First-principles data

α-Mg3Sb2 by WC → calculated minimum vertical band gap 1.071 eV
AlB2N3 in I-4m2, +1.6% biaxial strain in the (001) plane by PBE+D3(BJ) → calculated minimum vertical band gap 3.466 eV
ZB InP, -0.75% uniaxial strain along [001] by DFT-HSE06 → calculated minimum vertical band gap 1.263 eV [experiment: unstrained InP (zincblende, F-43m): band gap = 1.41 eV (0 K)]
Cd2CaSb2 in P-3m1 by DFT-HSE06 (remark: doubtful: the step to a band edge, which was taken from another method's bands, may not hold here) → calculated minimum vertical band gap 0.829 eV
cubic AlAs, on the lattice of GaAs by HSE06@PBE → calculated minimum vertical band gap 2.733 eV [experiment: unstrained AlAs (F-43m): smallest direct gap = 3.01 eV (300 K)]
ordered In0.5Al0.5P in P3m1, +0.8% biaxial strain in the (0001) plane by PBE+SOC → calculated minimum vertical band gap 1.567 eV [experiment: In0.5Al0.5P (alloy, F-43m): smallest direct gap = 2.69 eV (film, 5 K)]
GaAl2N3 in P-3m1 by GLLB-SC → calculated minimum vertical band gap 5.780 eV [experiment: GaAl2N3 (alloy, P63mc): band gap = 4.87 eV (film, optical transmittance and reflectance)]
PtP2 in Pa-3, on the lattice of NiP2 by RPBE → calculated minimum vertical band gap 1.818 eV
rutile GeO2, +3% biaxial strain in the (001) plane by DFT-PBEsol → calculated minimum vertical band gap 1.397 eV [experiment: unstrained GeO2 (rutile, P42/mnm): band gap = 4.68 eV (10 K, optical absorption)]
LiH in Fm-3m, at 5 GPa by GW (G0W0 from LDA) → calculated minimum vertical band gap 4.504 eV
antifluorite Mg2Ge by DFT-PBE → calculated minimum vertical band gap 0.962 eV [experiment: smallest direct gap = 1.64 eV (antifluorite, E0 transition at k = 0, tentative assignment, electroreflectance)]
SrCd2As2 in P-3m1 by WC → calculated minimum vertical band gap 0.160 eV
wurtzite BP by RPBE → calculated minimum vertical band gap 2.733 eV [experiment: BP (F-43m): smallest direct gap = 4.25 eV (film, photo- and electroreflectance)]
SnKP in P63mc by DFT-HSE06 → calculated minimum vertical band gap 1.660 eV
zinc-blende CdTe in F-43m by HSE06@PBE → calculated minimum vertical band gap 1.442 eV [experiment: band gap = 1.5 eV (zinc blende)]
cubic BN, +2.4% uniaxial strain along [110] by HSE03 → calculated minimum vertical band gap 9.871 eV [experiment: BN (hexagonal (layered), P63/mmc): smallest direct gap = 6.42 eV (film, 300 K, photocurrent excitation spectroscopy)]
ordered Sc0.5Ga0.5N in P3m1, -1% biaxial strain in the (0001) plane by DFT-PBE → calculated minimum vertical band gap 2.525 eV
SrGaGeH in P3m1 by HSE06@PBE → calculated minimum vertical band gap 1.159 eV
sphalerite ZnSe, +1% biaxial strain in the (111) plane by HSEsol → calculated minimum vertical band gap 2.251 eV [experiment: ZnSe (F-43m): band gap = 2.7 eV (p-type)]
hexagonal diamond Si in P63/mmc, +0.5% uniaxial strain along [11-20] by GW (G0W0 from PBE) → calculated minimum vertical band gap 1.585 eV [experiment: unstrained Si (Fd-3m): smallest direct gap = 3.34 eV (at zone centre)]
ordered Ge0.5Si0.5C in P-4m2, +1% uniaxial strain along [001] by HSE06@PBE → calculated minimum vertical band gap 2.687 eV
berndtite (SnS2) in P-3m1, at 1.5 GPa by GW (G0W0 from PBE) → calculated minimum vertical band gap 2.323 eV [experiment: SnS2 (CdI2 type (C6), P-3m1) at ambient pressure: smallest direct gap = 2.88 eV (direct transition, optical absorption)]
GeSi3 in P3m1, +1.6% biaxial strain in the (0001) plane by DFT-HSE06 → calculated minimum vertical band gap 1.151 eV
ordered Ga0.5Al0.5N in P4/nmm, on the lattice of ScAlN2 by optB86b-vdW → calculated minimum vertical band gap 1.250 eV
CaAl2Si2-type Mg2BaAs2 by DFT-PBEsol → calculated minimum vertical band gap 1.422 eV
ordered Ge0.75Si0.25 in P3m1, -3% biaxial strain in the (0001) plane by DFT-r2SCAN → calculated minimum vertical band gap 0.652 eV
KLiTe in P4/nmm by DFT-HSE06 → calculated minimum vertical band gap 3.399 eV
CaPb2P2 in P-3m1 by DFT-r2SCAN → calculated minimum vertical band gap 0.535 eV
YSeH in P-6m2, +1.6% uniaxial strain along [11-20] by DFT-PBEsol → calculated minimum vertical band gap 1.649 eV
YLaO3 in P3m1, at 3 GPa by GW (G0W0 from PBE) → calculated minimum vertical band gap 6.275 eV
layered RhLiO2 by GW (G0W0 from PBE) → calculated minimum vertical band gap 2.682 eV
rock-salt AgCl in Fm-3m by PBE+D3(BJ) → calculated minimum vertical band gap 3.231 eV [experiment: smallest direct gap = 5.1 eV (roughly, at an unstated temperature, from the absorption edge)]